Simulation summary

- CsAuSe3 [C2/c], (001) surface, 10.6 Å film: HSE06 electron affinity (EA) 3.05 eV
- MgZn2N2 [P-3m1], (10-11) surface, 10.2 Å film: PBEsol electron affinity (EA) 3.58 eV
- 2H-tungsten(IV) sulfide [P6₃/mmc, hexagonal], isolated sheet, 1 layer: HSE06@PBE electron affinity (EA) 3.54 eV [measured: WS2 (R3m): electron affinity 3.62 eV (film, 1 layer, inverse photoemission with UPS)]
- monoclinic divanadium pentoxide [P2₁/c, monoclinic], isolated sheet, 2 layers: N12 electron affinity (EA) 6.41 eV [measured: V2O5 (Pmmn): electron affinity 6.46 eV]
- (0 1 0)-oriented monoclinic AgCuO₂ surface [P2₁/c, monoclinic], 6.5 Å film: HSE06 electron affinity (EA) 5.20 eV
- Ag2HgGeSSe3 [Cm], (010) surface, 16.6 Å film: PBEsol electron affinity (EA) 5.19 eV
- (0 1 0)-oriented monoclinic CdHg₂S₃ surface [Cc, monoclinic], 18.6 Å film: HISS+SOC electron affinity (EA) 4.75 eV
- Li6NCl3 [P-3m1], (11-20) surface, 5.4 Å film: PBEsol electron affinity (EA) 1.59 eV
- BaMnAs2O8 [C2/m], (100) surface, 8.1 Å film: r²SCAN (remark: not the ground state) electron affinity (EA) 5.99 eV
- (0 1 0)-oriented monoclinic BaN₃Cl surface [P2₁/m, monoclinic], 8.9 Å film: BEEF-vdW electron affinity (EA) 1.93 eV
- triclinic AuGaBrI₃ [P1, triclinic], isolated sheet, 1 layer: HSEsol (remark: doubtful) electron affinity (EA) 3.65 eV
- (0 1 0)-oriented monoclinic In₃Ga₂AsSb₄ surface [Cm, monoclinic], 4.4 Å film: HSE06 electron affinity (EA) 3.56 eV
- (11-20)-oriented rhombohedral BaMoF₆ surface [R-3, rhombohedral], 15.9 Å film: r²SCAN (remark: doubtful: the smearing may have much effect on the result) electron affinity (EA) 4.84 eV
- AgHS [Aem2], sheet, 1 layer: rev-vdW-DF2 electron affinity (EA) 3.42 eV
- K2Li2ThS4 [C2/m], (010) surface, 8.2 Å film: HISS electron affinity (EA) 2.50 eV
- (1 0 0)-oriented tetragonal barium copper sulfide fluoride surface [P4/nmm, tetragonal], 16.1 Å film: r²SCAN electron affinity (EA) 1.44 eV
- monoclinic Hf₂S₃Se [P2₁/m, monoclinic], isolated sheet, 2 layers: rVV10 electron affinity (EA) 5.23 eV
- (11-20)-oriented rhombohedral Cr₂HfVN₄ surface [R3m, rhombohedral], 4.5 Å film: r²SCAN (remark: doubtful) electron affinity (EA) 3.81 eV
- (1 0 0)-oriented orthorhombic strontium selenite surface [Pnma, orthorhombic], 12.5 Å film: r²SCAN+D3(BJ)-ATM electron affinity (EA) 1.62 eV
- (1 0 0)-oriented orthorhombic In₂PAs surface [Pmn2₁, orthorhombic], 4.2 Å film: LDA electron affinity (EA) 3.74 eV
- (10-10)-oriented trigonal Sc₂Zn₂O₅ surface [P-3m1, trigonal], 5.5 Å film: r²SCAN+D3(BJ)-ATM electron affinity (EA) 4.36 eV
- Cd5S2Se3 [C2], (100) surface, 14.2 Å film: HSE06 electron affinity (EA) 4.70 eV
- InSiTe₃, isolated sheet: PBEsol electron affinity (EA) 4.36 eV
- (11-20)-oriented rhombohedral CdSnAsSb surface [R3m, rhombohedral], 4.4 Å film: HSE06 electron affinity (EA) 3.98 eV
- (1 0 0)-oriented tetragonal Zn₃Se₂Te surface [I-4m2, tetragonal], 6.1 Å film: HSE06 electron affinity (EA) 3.37 eV
- (11-20)-oriented rhombohedral Mg₂Zn₃STe₄ surface [R3m, rhombohedral], 4.3 Å film: MS0 electron affinity (EA) 2.71 eV
- (1 0 0)-oriented tetragonal Cs₂PbF₂Cl₂ surface [I4/mmm, tetragonal], 9.7 Å film: MS-B86bl electron affinity (EA) 1.11 eV
- (0 1 0)-oriented monoclinic NdY₃S₆ surface [P2₁/m, monoclinic], 3.9 Å film: PBEsol electron affinity (EA) 4.73 eV
- (1 0 0)-oriented tetragonal Cs₂AuH₅ surface [I4mm, tetragonal], 12.4 Å film: WC electron affinity (EA) 1.50 eV
- monoclinic WMoS₂Te₂ [Pm, monoclinic], isolated sheet, 1 layer: r²SCAN+rVV10 (remark: doubtful) electron affinity (EA) 4.76 eV
- Mo₃S₅Te, Se substitutional on S (site 3 of 5) in a sheet, 1 in 15: HSE06 (remark: doubtful) electron affinity (EA) 3.52 eV
- Na3ScF6 [P21/c], (001) surface, 4.1 Å film: HSE06 electron affinity (EA) 1.01 eV